DFT results

crystal & space group & case & lab value & functional & theoretical E$_{g}$^dir [eV] \\
\hline
SiGe2N4 & P21/m & - & - & r²SCAN & 3.541 \\
CaMoO$_{6}$Zr & P312 & - & - & HSE06@PBE & 4.710 \\
Mg$_{4}$SeTe$_{3}$ & Cm & (001)-plane biaxial strain: +1.5% & - & mBJ & 2.979 \\
InTe & - & sheet, on the lattice of InSe & - & PBE+D4 & 1.758 \\
tetragonal BTO & - & -1.5% [001] uniaxial strain & unstrained BaTiO3 (P4mm): smallest direct gap = 3.05 eV (298 K, optical absorption) & GLLB-SC & 4.127 \\
lutetium tantalate & P$\bar{4}$m2 & at a pressure of 4.5 GPa & - & optB88-vdW & 2.741 \\
Al$_{2}$InN$_{3}$ & P3m1 & +1% [11$\bar{2}$0] uniaxial strain & - & GGA-PBE & 1.076 \\
O$_{8}$Sn$_{5}$Zn$_{3}$ & P4mm & at the lattice parameters of Cd$_{3}$Sn$_{5}$O$_{8}$ & - & HSEsol & 1.152 \\
AlGaN$_{2}$O$_{8}$ & C2 & - & - & mBJ & 6.916 \\
AsCaNaO$_{4}$ & Pnma & (001)-plane biaxial strain: +4.5% & - & GGA-PBEsol & 3.484 \\
AgCsMoS$_{4}$ & F$\bar{4}$3m & - & - & HSEsol & 2.610 \\
mercuric sulfate & F$\bar{4}$3m & - & - & PBE+D3(BJ) & 1.683 \\
AlHfLuO$_{5}$ & Amm2 & at a pressure of 6 GPa & - & GGA-PBEsol & 3.567 \\
AlGa$_{3}$P$_{3}$Sb & Pmm2 & - & - & HSE & 1.465 \\
2H-tungsten ditelluride & P6$_{3}$/mmc & - & - & B3PW91 & 1.948 \\
In$_{3}$O$_{6}$Sc & R3 & - & - & r²SCAN & 2.880 \\
GeSi$_{2}$ & Imm2 & at a pressure of 0.5 GPa & - & GGA-PBEsol & 0.926 \\
Ga$_{4}$SeTe$_{3}$ & P3m1 & uniaxial [0001] strain of +3%, laterally clamped & - & vdW-DF-cx & 0.588 \\
BBaF$_{4}$I & F$\bar{4}$3m & - & - & HSE & 6.217 \\
AlInP$_{2}$ & P3m1 & at the lattice parameters of InAlAs$_{2}$ & In0.5Al0.5P (zincblende random alloy, F-43m): smallest direct gap = 2.6 eV (film, low-temperature optical absorption) & HSE06@PBE & 1.664 \\
CLi$_{4}$O$_{6}$Ti & C2 & (001)-plane biaxial strain: -2% & - & HSE & 6.306 \\
lithium bismuthide & P6$_{3}$/mmc & - & - & PBEsol+D3 & 1.071 \\
orthorhombic tridymite (SiO2) & C2221 & -1% biaxial strain in the (001) plane & unstrained SiO2 (P42/mnm): optical gap = 8.75 eV (single crystal, 290 K, optical absorption threshold) & GGA-PBEsol & 5.473 \\
As$_{5}$Bi$_{3}$O$_{12}$ & P1 & - & - & HSE06@PBE & 3.887 \\
Cd$_{2}$MgS$_{3}$ & P6$_{3}$mc & (10$\bar{1}$0)-plane biaxial strain: -2% & - & HSE06@PBE & 2.562 \\
Sr2BiTaO6 & Amm2 & +3% shear strain between [001] and [100] & - & r²SCAN & 1.894 \\
GeO$_{4}$Si & C222$_{1}$ & uniaxial [001] strain of +2%, laterally clamped & - & HSE06@PBE & 6.100 \\
bismuth trifluoride & P6$_{3}$/mmc & - & - & HSE06@PBE & 6.653 \\
HfS$_{2}$Se$_{2}$Sn & - & free-standing 2D crystal, uniaxially strained in-plane by -1.5%, normal to a shortest lattice vector & - & HSE & 1.061 \\
NaAgClBr & R3m & +1.5% biaxial strain in the (0001) plane, other dimensions held & - & HSE06@PBE & 3.655 \\
SrCaGaTaO6 & I-4 & +3.6% biaxial strain in the (001) plane & - & GGA-PBEsol & 4.086 \\
ilmenite-type lithium niobate & - & - & LiNbO3 (R3c): smallest direct gap = 3.9 eV (single crystal, 298 K, direct transition) & vdW-DF-cx & 3.853 \\